Computed values

Within MACE-MPA-0 (machine-learned potential), ScZrTi2Sb2 (No. 107) (remark: without LO-TO splitting) is found to have a highest phonon wavenumber at q = 0 (without LO–TO splitting) of 241 cm⁻¹.
Ga4BAs5 (I-4m2) (-1% uniaxial strain along [100]) was studied in PBEsol (remark: without LO-TO splitting), where its highest phonon wavenumber at q = 0 (without LO–TO splitting) equals 569 cm⁻¹.
Sc6WO12 (R-3) was studied in MACE-MPA-0 (machine-learned potential) (remark: without LO-TO splitting), where its highest phonon wavenumber at q = 0 (without LO–TO splitting) equals 820 cm⁻¹.
KNa2Ag3SbP (No. 160) was studied in PET-OMAD-S (machine-learned potential) (remark: without LO-TO splitting), where its highest phonon wavenumber at q = 0 (without LO–TO splitting) equals 313 cm⁻¹.
Within PBEsol, BaMgPH (No. 156) (remark: without LO-TO splitting) is found to have a highest phonon wavenumber at q = 0 (without LO–TO splitting) of 904 cm⁻¹.
Sn3S5Se (No. 157) (-0.75% (0001) biaxial strain) was studied in r²SCAN+D3(BJ) (remark: without LO-TO splitting), where its highest phonon wavenumber at q = 0 (without LO–TO splitting) equals 341 cm⁻¹.
Within PBEsol, AlGaN2 (Pmn21) (remark: without LO-TO splitting) is found to have a highest phonon wavenumber at q = 0 (without LO–TO splitting) of 714 cm⁻¹.
CsRbLi2Zn2O4 (No. 21) (uniaxially strained by -2% along [001]) was studied in r²SCAN+D3(BJ)-ATM (remark: without LO-TO splitting), where its highest phonon wavenumber at q = 0 (without LO–TO splitting) equals 579 cm⁻¹.
Within PBEsol, Fr6Te2SeS (No. 143) (remark: without LO-TO splitting) is found to have a highest phonon wavenumber at q = 0 (without LO–TO splitting) of 361 cm⁻¹.
V3Mo2 (No. 166) was studied in LDA (remark: without LO-TO splitting), where its highest phonon wavenumber at q = 0 (without LO–TO splitting) equals 282 cm⁻¹.
Within PBEsol, HfTiSi (P4/nmm) (remark: without LO-TO splitting) is found to have a highest phonon wavenumber at q = 0 (without LO–TO splitting) of 366 cm⁻¹.
MgCd7S8 (No. 156) was studied in PBEsol (remark: without LO-TO splitting), where its highest phonon wavenumber at q = 0 (without LO–TO splitting) equals 332 cm⁻¹.
Within PET-OMat-S (machine-learned potential), Rh2PtCoAl4 (No. 166) (remark: without LO-TO splitting) is found to have a highest phonon wavenumber at q = 0 (without LO–TO splitting) of 331 cm⁻¹.
Within HSE06, ZrZnGa2 (No. 123) (remark: without LO-TO splitting) is found to have a highest phonon wavenumber at q = 0 (without LO–TO splitting) of 240 cm⁻¹.
Within r2SCAN, CdZnSeTe (No. 156) (-1.5% (0001) biaxial strain) (remark: without LO-TO splitting) is found to have a highest phonon wavenumber at q = 0 (without LO–TO splitting) of 224 cm⁻¹.
Within MACE-MPA-0 (machine-learned potential), BaSrCrTaO6 (No. 216) (remark: not the ground state; without LO-TO splitting) is found to have a highest phonon wavenumber at q = 0 (without LO–TO splitting) of 787 cm⁻¹.
Within HSE12, LaPtSi (No. 109) (-1.5% (001) biaxial strain) (remark: without LO-TO splitting) is found to have a highest phonon wavenumber at q = 0 (without LO–TO splitting) of 333 cm⁻¹.
Within r2SCAN, In3PtSn8 (Pm-3m) (remark: without LO-TO splitting) is found to have a highest phonon wavenumber at q = 0 (without LO–TO splitting) of 137 cm⁻¹.
Within PBEsol, InAl6P6As (No. 160) (fixed GaAl6P6As cell) (remark: without LO-TO splitting) is found to have a highest phonon wavenumber at q = 0 (without LO–TO splitting) of 487 cm⁻¹.
Within rigid-ion Morse (force field), Sr2Co3O5 (No. 71) (remark: without LO-TO splitting) is found to have a highest phonon wavenumber at q = 0 (without LO–TO splitting) of 594 cm⁻¹.
BaMgAl2Si (No. 44) was studied in PBEsol (remark: without LO-TO splitting), where its highest phonon wavenumber at q = 0 (without LO–TO splitting) equals 349 cm⁻¹.
Within PBEsol, La4N2Se3 (No. 15) (remark: without LO-TO splitting) is found to have a highest phonon wavenumber at q = 0 (without LO–TO splitting) of 519 cm⁻¹.
Cd3ZnS3Te (No. 156) (-1.5% (0001) biaxial strain) was studied in Stillinger-Weber (force field) (remark: without LO-TO splitting), where its highest phonon wavenumber at q = 0 (without LO–TO splitting) equals 441 cm⁻¹.
CaSiO3 (No. 19) was studied in PBEsol (remark: without LO-TO splitting), where its highest phonon wavenumber at q = 0 (without LO–TO splitting) equals 1042 cm⁻¹.
Within r2SCAN, AlBN2 (No. 26) (-1.2% (100) biaxial strain) (remark: without LO-TO splitting) is found to have a highest phonon wavenumber at q = 0 (without LO–TO splitting) of 1044 cm⁻¹.
Within PET-OMat-S (machine-learned potential), CuHg2BS4 (I-4) (+1.5% uniaxial strain along [100]) (remark: without LO-TO splitting) is found to have a highest phonon wavenumber at q = 0 (without LO–TO splitting) of 582 cm⁻¹.
Hf2RuCu (Fm-3m) was studied in r2SCAN (remark: without LO-TO splitting), where its highest phonon wavenumber at q = 0 (without LO–TO splitting) equals 162 cm⁻¹.
Within PET-OMAD-S (machine-learned potential), NbCu3 (No. 123) (remark: without LO-TO splitting) is found to have a highest phonon wavenumber at q = 0 (without LO–TO splitting) of 239 cm⁻¹.
L12 Au3Cu (-2% (110) biaxial strain) was studied in PBEsol (remark: without LO-TO splitting), where its highest phonon wavenumber at q = 0 (without LO–TO splitting) equals 181 cm⁻¹.
orthorhombic Bi2SiO5 (No. 36) (-0.5% (100) biaxial strain) was studied in PBEsol (remark: without LO-TO splitting), where its highest phonon wavenumber at q = 0 (without LO–TO splitting) equals 1008 cm⁻¹.
Within PET-OMat-S+D3(BJ) (machine-learned potential), β-GaS (remark: without LO-TO splitting) is found to have a highest phonon wavenumber at q = 0 (without LO–TO splitting) of 357 cm⁻¹. Measurements on GaS (P63/mmc) find a highest zone-centre phonon of 360 cm⁻¹ (hexagonal layered, 300 K, Raman spectroscopy).
Within PBEsol, ZrNbF6 (No. 225) (remark: doubtful: the cells may be in different spin or electronic states, so their differences needn't come from the stated change; without LO-TO splitting) is found to have a highest phonon wavenumber at q = 0 (without LO–TO splitting) of 517 cm⁻¹.